DFT results

compound  symmetry  case  method  remark  result  experiment
ZnCo2Ge  Fm-3m  on the lattice of FeCo2Ge  DFT (PBEsol)  -  net magnetic moment 0.04 μB per atom  -
hcp Ni  P63/mmc  -  DFT (PBE)  -  density of states within about 0.2 eV of the Fermi level 1.962 states/eV per atom; spin polarisation near the Fermi level -83.39 %; largest spin moment on one atom 0.696 μB  Ni (Fm-3m): ordered moment = 0.62 μB (for Ni, neutron scattering)
YCo5  P6/mmm  -1.5% uniaxial strain along [0001]  DFT (PBEsol)  -  net magnetic moment 1.14 μB per atom  unstrained YCo5 (CaCu5 type, P6/mmm): saturation moment per atom = 1.37 μB (1.4 K)
Al3PAs2  P3m1  -  DFT (PBEsol)  -  static dielectric constant 11.2  -
ordered In0.2Ga0.6Al0.2Sb  Imm2  +2.4% biaxial strain in the (001) plane  DFT (PBE)  -  longest distance from In to its first shell of neighbours 2.850 Å; strain normal to the (001) plane -2.282 %  -
ordered GaSe0.875S0.125  P3m1  -  HSE06@PBE  -  calculated smallest direct gap 1.501 eV  -
In2MnSnTe4  I-42m  -  DFT (PBEsol)  -  lattice constant a 8.282 Å; lattice constant c 6.795 Å; density 6.510 g/cm³; mean distance to the nearest neighbour 2.893 Å  -
ordered Mg0.25Cd0.375Zn0.375O  P3m1  +1.2% uniaxial strain along [0001]  DFT-LDA  -  hole mass (harmonic mean over directions) 0.657 m_e; energy relative to the unstrained cell 0.651 meV/atom; uniaxial stress, positive in tension 1.363 GPa  -
LuInGaAlO6  Cm  +1.2% uniaxial strain along [010]  DFT (PBEsol)  -  calculated smallest direct gap 1.967 eV  -
Pt3Al3BC  Amm2  -  MACE-MPA-0 (machine-learned potential)  doubtful: it relaxed to a cell whose proportions differ from the given one's by over 8%  formation energy 0.11 eV per atom  -
Ti3Mo3Co7  R3m  -0.75% biaxial strain in the (11-20) plane  PET-OMAD-S (machine-learned potential)  -  volume 12.2 Å³ per atom  -
TiS  P-6m2  +1% uniaxial strain along [0001]  GFN1-xTB (tight binding)  -  density of states within about 0.2 eV of the Fermi level 1.971 states/eV per atom; mean Fermi velocity 0.627 10⁵ m/s; energy relative to the unstrained cell 0.306 meV/atom; uniaxial stress, positive in tension 1.294 GPa  -